Computed values

## SrZn2F6 [P-31m, no. 162], -1% uniaxial strain along [1-100]
HSE06 results
computed smallest direct gap: 7.348 eV

## In5AlP4As2 [P3m1, no. 156], +2.4% biaxial strain in the (0001) plane, other dimensions held
GW (G₀W₀@HSE06) results
computed smallest direct gap: 1.184 eV

## yttrium digermanate (Y2Ge2O7) [C2/m, no. 12], +2% biaxial strain in the (001) plane, other dimensions held
HSE06 results
computed smallest direct gap: 5.704 eV
energy relative to the unstrained cell: 10.45 meV/atom
mean in-plane stress, positive in tension: 5.718 GPa

## RbSrCO3F [P-6m2, no. 187]
MS0 results
computed smallest direct gap: 4.841 eV

## BaTeI [Immm, no. 71]
sX-LDA results
computed smallest direct gap: 1.472 eV

## orthorhombic germanium(II) sulfide, +3% shear strain between [010] and [100]
LAK results
computed smallest direct gap: 1.504 eV
experiment: unstrained GeS (Pnma): smallest direct gap 1.59 eV (single crystal, 295 K, photoreflectance)

## Rb5HBr3F [Cm, no. 8], on the lattice of Cs5HBr3F
RS-DDH results
computed smallest direct gap: 6.065 eV

## chalcopyrite BeCN2 [I-42d, no. 122]
HSE06 results
computed smallest direct gap: 5.181 eV

## Ti2Pt2GeSi [P-4m2]
HSE06 results
computed smallest direct gap: 1.690 eV
hole mass (harmonic mean over directions): 0.624 m_e

## AlBP2 [Pmn21, no. 31]
LC-ωPBE results
computed smallest direct gap: 6.053 eV

## Al5P3As2 [Imm2]
GW (G₀W₀@r²SCAN) results
computed smallest direct gap: 2.151 eV

## WMo3S6Te2 [P3m1, no. 156]
r²SCAN+rVV10 results
computed smallest direct gap: 1.410 eV

## CdZn2S2Se [I-4m2], on the lattice of MgZn2S2Se
mBJ results
computed smallest direct gap: 2.929 eV

## B3As2Sb [I-4m2, no. 119]
GW (G₀W₀@PBEsol) results
computed smallest direct gap: 1.407 eV

## Mg2HgZn5Te8 [P3m1, no. 156]
GW (G₀W₀@PBEsol) results
computed smallest direct gap: 1.369 eV

## Mg4Se3Te [Cm, no. 8], +1% uniaxial strain along [010]
PBEsol results
computed smallest direct gap: 2.002 eV

## Cu2SnTe3 [Imm2, no. 44], -0.8% biaxial strain in the (001) plane
HSE06 results
remark: doubtful
computed smallest direct gap: 0.310 eV

## AgBiOSe [P4/nmm, no. 129]
optB86b-vdW results
computed smallest direct gap: 0.470 eV

## delafossite silver aluminium oxide [R-3m, no. 166], +1.5% shear strain between [0001] and [11-20]
PBEsol results
computed smallest direct gap: 2.819 eV

## 2H-tungsten(IV) sulfide
HSE06+D3(BJ) results
computed smallest direct gap: 2.247 eV
experiment: smallest direct gap 1.97 eV (roughly, as the A exciton's energy, at an unstated temperature, by spectroscopic ellipsometry, on exfoliated multilayer flakes)

## GaBi3SeTe5 [Pm]
HSE06 results
computed smallest direct gap: 0.989 eV
hole mass (harmonic mean over directions): 0.354 m_e

## sodium tin tribromide (NaSnBr3) [Cmc21, no. 36]
M08-HX results
computed smallest direct gap: 5.191 eV

## Ir4P4Te3S [R3], -1.5% biaxial strain in the (0001) plane
BLYP results
computed smallest direct gap: 1.175 eV

## CaMg2CdO4 [Cmmm, no. 65], -1.5% biaxial strain in the (001) plane
r2SCAN results
computed smallest direct gap: 3.693 eV